Bi2CdO6 (P321): theory against experiment

Volume
- calculated, DFT-r2SCAN: 13.9 Å³/atom
- experiment: 13.93 Å³/atom (diffraction)